{"compound": "Ag2VI3O11", "space_group": "Pbca", "method": "PBE0", "V/N [Å3/atom]": 14.9}
{"compound": "ZrGeTe4", "space_group": "Cmc21", "experimental value": "volume 29.04 Å³/atom (150 K, diffraction)", "method": "HSE06+D3", "V/N [Å3/atom]": 27.3}
{"compound": "NaCl-type SrSe", "experimental value": "volume 30.23 Å³/atom (diffraction)", "method": "PBE", "V/N [Å3/atom]": 31.2}
{"compound": "rocksalt TmAs", "space_group": "Fm-3m", "experimental value": "volume 23.28 Å³/atom (diffraction)", "method": "LDA", "V/N [Å3/atom]": 21.9}